1. monoclinic YAlGe in #11: DFT (r2SCAN) D(E) averaged from about 0.4 eV below to about 0.4 eV above E_F 0.278 states/eV per atom, highest Γ-point phonon frequency of the simulation cell 306.9 cm⁻¹
2. triclinic C2F6O3 in #2, at p = 6 GPa: r2SCAN+D3(BJ) (remark: without LO-TO splitting) highest optical phonon frequency at Γ 1306 cm⁻¹
3. tetragonal MgHgS2 in #122: hybrid DFT (HSE06) volume per atom 24 Å³/atom
4. orthorhombic Mg3Hf3NiPd5 in #35: HSE12s calculated bandgap energy 0.0 eV
5. tetragonal MnCo5As in #123: hybrid DFT (HSE06) (remark: doubtful) formation energy -0.1 eV atom⁻¹
6. hexagonal Ni2Co3Pd in #187, -1.5% equibiaxial strain in (11-20): PET-OMat-S (machine-learned potential) E_strained − E_unstrained 5.253 meV atom⁻¹, mean in-plane stress σ_∥ (positive = tensile) -4.753 GPa
7. anti-ThCr2Si2-type Gd2BiO2: DFT (PBEsol) unit-cell edge length a 3.871 Å, unit cell dimension c 13.49 Å, mass density 9.127 g/cm3, ⟨d_NN⟩ 2.502 Å, shortest Gd–neighbor distance in the first coordination shell 2.243 Å, longest Gd–X distance (X = first-shell neighbor) 2.243 Å; vs measured: a = 3.918 Å (powder)
8. Na2HOBr in P21/m: r2SCAN+D4 formation energy -1.7 eV atom⁻¹
9. orthorhombic TiNiCu in #63: BEEF-vdW formation energy -0.2 eV atom⁻¹
10. cubic YCu in #221: DFT (PBEsol) highest Γ-point phonon frequency of the simulation cell 166.3 cm⁻¹, Poisson's ratio (Voigt–Reuss–Hill average) 0.289, isotropic aggregate V_P 4.521 km s⁻¹, v_t (polycrystal) 2.464 km s⁻¹, Debye temperature from elastic constants 301.1 K; vs measured: Poisson's ratio 0.3 (from measured elastic constants); YCu (Pnma): Debye temperature 260 K (calorimetric, calorimetry 2-80 K)
11. Y2SiS in C2/m: MACE-MPA-0 (machine-learned potential) highest Γ-point phonon frequency of the simulation cell 296.2 cm⁻¹
12. cubic Al4N3P in #215: MVS m_h* (harmonic average over directions) 0.630 m0
13. monoclinic GaAlSSe2 in #9, -4.5% equibiaxial strain in (001): PET-MAD-S 1.6 (machine-learned potential) lowest zone-center optical phonon frequency (negative if imaginary) 65.82 cm⁻¹
14. monoclinic RbK2Cu3Cl6 in #12: DFT (PBEsol) one-third of the trace of the high-frequency dielectric tensor 2.294, long-wavelength index of refraction (isotropic average) 1.514
15. rock-salt cadmium sulfide, +3% equibiaxial strain in (111), other strain components zero: SCAN0 calculated bandgap energy 2.1 eV; vs measured: unstrained CdS (P63mc): band gap 2.4 eV (295 K)
16. TaNb5Te6 in P-62m: DFT (PBEsol) formation energy -0.2 eV atom⁻¹
17. Cd7S4Te3 in Imm2: DFT (PBEsol) calculated bandgap energy 0.5 eV
18. hexagonal V2Se3Te in #187: rVV10 formation energy -0.5 eV atom⁻¹
19. cubic MgSnF6 (magnesium hexafluorostannate) in #225: MS1 (remark: doubtful) m_h* (harmonic average over directions) 2.889 m0
20. monoclinic In5P4Sb in #8: DFT (r2SCAN) (remark: doubtful) m_h* (harmonic average over directions) 0.118 m0
21. AuS2Cl in C2221: vdW-DF3-opt2 volume per atom 24 Å³/atom
22. orthorhombic ScZr4Ga in #65: HSE12s D(E) averaged from about 0.2 eV below to about 0.2 eV above E_F 0.683 states/eV per atom
23. palmierite-type Ba3Nb2O8, -2.4% equibiaxial strain in (0001): DFT (PBEsol) lowest zone-center optical phonon frequency (negative if imaginary) -45.25 cm⁻¹, one-third of the trace of the high-frequency dielectric tensor 3.972, long-wavelength index of refraction (isotropic average) 1.993, birefringence Δn (n_e − n_o) 0.030
24. monoclinic ScSbF6 in #12: DFT (r2SCAN) static dielectric constant ε_0 18